Calculated properties

formula  symmetry  experiment  theory  volume per atom [Å³/atom]
RhZr2  Cmcm, #63  -  DFT (r2SCAN)  19.2
CdKFr2F6  Fm-3m, #225  -  DFT (r2SCAN)  20.6
PaOSI  R3m, #160  -  r2SCAN+rVV10  23.4
SmLa2Rb3Te6  C2/m, #12  -  r2SCAN+rVV10  39.6
Zn6Y5Ba  Cmmm, #65  -  DFT (r2SCAN)  24.1
C16H12I2  R-3m, #166  volume = 11.92 Å³/atom (294 K, diffraction)  r2SCAN+rVV10  11.1
SnMgLa  Pnma, #62  -  DFT (r2SCAN)  28.4
AlLiO2  P4_12_12, #92  volume = 10.43 Å³/atom (345 K, diffraction)  DFT (r2SCAN)  10.4
Sr3Pd2Au9  Immm  -  DFT (r2SCAN)  21.7
In3AuMg4  P4/mmm, #123  -  DFT (r2SCAN)  21.5
Ca2(SO4)(OH)2  C2/c  -  DFT (r2SCAN)  12.5
Ti2FeNiBi2  I-42d  -  DFT (r2SCAN)  18.4
Au10LaBa  Pmmm, #47  -  DFT (r2SCAN)  21.7
Zn5CuY6  Cmmm, #65  -  DFT (r2SCAN)  22.3
Tc3LaO12  R3c, #161  -  DFT (r2SCAN)  19.6
PdCa4N  C2/c, #15  -  DFT (r2SCAN)  25.3